First-principles data

PbSi4Ge5 in I-4m2, As substituting for Ge (site 1 of 3), 1 in 25 | PBE | unit cell dimension a: 4.055 Å | lattice parameter c: 29.10 Å | doped-site bond distance d_avg, averaged over the 4 nearest neighbours: 2.490 Å | ΔV/V (per-atom volumes): 0.221 %
BeCd₃Zn₂S₆ in P3m1 | r2SCAN | unit cell dimension a: 3.900 Å | lattice parameter c: 19.61 Å
Re2RuB2 in P4/mbm | r2SCAN | unit cell dimension a: 5.455 Å | lattice parameter c: 3.633 Å
TaWN₂ in Pmm2, Sb atom occupying a W lattice site, 12.5% Sb doping | r2SCAN | unit cell dimension a: 2.914 Å | b: 2.925 Å | lattice parameter c: 5.059 Å | doped-site bond distance d_avg, averaged over the 6 nearest neighbours: 2.379 Å | ΔV/V (per-atom volumes): 2.471 %
hexagonal yttrium oxysulfide | PBE | unit cell dimension a: 3.804 Å | lattice parameter c: 6.619 Å | calculated density: 4.842 g cm⁻³ | average nearest-neighbor distance ⟨d_NN⟩: 2.394 Å | min. internuclear distance: 2.272 Å; vs expt.: a = 3.78, c = 6.56 Å (La2O3 type), density = 4.86 g/cm³ (trigonal, 293 K)
Mo₂S₂SeTe in P3m1, I atom occupying a Te lattice site, 25% I doping | rVV10 | unit cell dimension a: 3.341 Å | lattice parameter c: 13.09 Å | doped-site bond distance d_avg, averaged over the 3 nearest neighbours: 2.832 Å | ΔV/V (per-atom volumes): -0.057 %
TiTaC2 in R-3m, V substituting for Ta, 1 in 8 | PBEsol | unit cell dimension a: 3.083 Å | lattice parameter c: 30.10 Å | doped-site bond distance d_avg, averaged over the 6 nearest neighbours: 2.152 Å | ΔV/V (per-atom volumes): -1.225 %
MnP-type vanadium monosulfide | PBEsol | unit cell dimension a: 5.771 Å | b: 3.152 Å | lattice parameter c: 5.722 Å | calculated density: 5.297 g cm⁻³ | average nearest-neighbor distance ⟨d_NN⟩: 2.305 Å | min. internuclear distance: 2.305 Å; vs expt.: a = 5.854, b = 3.31, c = 5.825 Å (diffraction, on the paper's own axes); VS (phase not stated): density = 4.89 g/cm³
Ga₅N₂P₂As in Cm, Si atom occupying a N lattice site (site 1 of 2), site fraction 1/6 | r2SCAN | unit cell dimension a: 6.328 Å | b: 3.654 Å | lattice parameter c: 15.38 Å | doped-site bond distance d_avg, averaged over the 4 nearest neighbours: 2.385 Å | ΔV/V (per-atom volumes): 3.556 %
potassium in Im3̄m | PBEsol | unit cell dimension a: 5.215 Å; vs expt.: a = 5.344 Å
InGaSe₂, Pb atom occupying a Ga lattice site in a sheet, site fraction 1/9 | PBEsol | unit cell dimension a: 3.903 Å | vertical height h between the lowest and highest atoms: 5.336 Å | doped-site bond distance d_avg, averaged over the 4 nearest neighbours: 2.846 Å | change in the in-plane area per atom: 1.986 %
GaSBr in Pmmn | rev-vdW-DF2 | unit cell dimension a: 3.553 Å | b: 5.085 Å | lattice parameter c: 7.638 Å | calculated density: 4.372 g cm⁻³ | average nearest-neighbor distance ⟨d_NN⟩: 2.460 Å | average interlayer spacing: 7.638 Å